Q: What does PBEsol, for the best-conducting or the mean polarisation give for Y2TcRu2Al in C2/m (wavelength: 450, thickness: 10)?
A: The energy of the lowest-lying plasmon mode for the most conducting or the mean polarization is 15.66 eV.

Q: What does r2SCAN+rVV10 give for Ba2PbCeO6 in R-3?
A: The formation energy is -2.8 eV per atom.

Task: estimate the r2SCAN result for LiAgSb in F-43m.
Answer: total magnetic moment per atom 0.0 μB per atom

Task: estimate the r2SCAN+rVV10 result for RbK2PtGe4 in Pmmn.
Answer: mean atomic volume 29 A^3/atom

Task: estimate the PBE result for KHg2Ga2 in I4/mmm.
Answer: mean atomic volume 27 A^3/atom

Task: estimate the r2SCAN result for NiHfTe2 in P3m1.
Answer: formation energy -0.8 eV per atom

Q: What does r2SCAN+rVV10 give for β-dilithium sulfate in P21/c?
A: The crystal density is 2.29 g/cc, the energy relative to the most stable decomposition products is -135 meV per atom and the cohesion energy is 4.60 eV per atom.
In experiments on it, the density is 2.221 g/cm³ (α, monoclinic, 293 K).

Q: What does phonons alone in r2SCAN, at 300 K give for YPaPt4 in I4mm?
A: The electronic mean free path ℓ at room temperature calculated with r²SCAN is 16.2 nm.

Q: What does r2SCAN give for ZrBeP in P63/mmc?
A: The calculated Eg is 0.0 eV.

Task: estimate the r2SCAN+rVV10 result for CsAsS2O8 in P1.
Answer: formation energy -1.5 eV per atom

Q: What does a learned potential, on a structure that the potential relaxed and DFT didn't give for CaY3H12 in P-6m2?
A: The mean atomic volume of the structure optimised with a machine-learned potential and not with DFT is 9.64 A^3/atom, the MLIP formation energy (MLIP-relaxed structure, no DFT relaxation) is -0.497 eV per atom and the MLP-predicted formation energy with respect to competing phases for a structure relaxed by the MLP only, without DFT is 137 meV per atom.

Q: What does r2SCAN+rVV10 give for TlHCl2 in I4/mcm?
A: The formation energy is -0.9 eV per atom.

Task: estimate the HSE06 result for TlYSe2 in R-3m.
Answer: calculated Eg (direct) 2.58 eV

Q: What does PBEsol give for ThRu2SiC in Cmcm?
A: The total magnetic moment per atom is 0.0 μB per atom.

Q: What does r2SCAN give for lithium chloride (LiCl) in Pm-3n?
A: The formation energy is -2.0 eV per atom.
As measured, LiCl (Fm-3m) has a formation enthalpy of -408.3 kJ/mol (at 298 K).

Q: What does r2SCAN+rVV10 give for Pt6HgIn5 in P-6m2?
A: The degree of current spin polarization (negative when minority-spin dominated) is 0.0 %, the rms Fermi velocity is 8.61 10⁵ m/s, the lowest plasma frequency ωp along any direction is 2.75 eV, the electron mean free path–resistivity product λρ_0 is 17.7 10⁻¹⁶ Ω m², the resistivity–mean free path product along the most favorable axis is 7.3 10⁻¹⁶ Ω m² and the worst-axis ρλ product is 59.8 10⁻¹⁶ Ω m².

Task: estimate the r2SCAN result for Tb6MgO6Cl8 in P-3m1 (remark: 4f moments left out).
Answer: total magnetic moment per atom 0.0 μB per atom

Q: What does r2SCAN give for Cs2CaSiO4 in Cmc21?
A: The total magnetic moment per atom is 0.0 μB per atom.

Task: estimate the r2SCAN+rVV10 result for Rb2SbCl5 in I4mm.
Answer: crystal density 3.16 g/cc, energy relative to the most stable decomposition products 18 meV per atom and cohesion energy 3.11 eV per atom

Q: What does r2SCAN+rVV10, averaged at 300 K give for CaGeTe2 in R-3m?
A: The ⟨mh*⟩ is 0.84 m0.

Q: What does r2SCAN, of the electrons alone, at long wavelengths give for CaAlTcO6 in F-43m?
A: The real part of the refractive index is 2.616 and the optical anisotropy Δn is 0.000.

Q: What does r2SCAN+rVV10 give for SrPbI4 in Pmc21?
A: The lowest optical phonon frequency is 17 1/cm and the frequency of the highest phonon mode is 141 1/cm.

Task: estimate the r2SCAN+rVV10 result for Pb2SeI2 in R-3m.
Answer: formation energy -0.7 eV per atom

Q: What does r2SCAN+rVV10 give for KI5O13 in C2?
A: The mean atomic volume is 16 A^3/atom.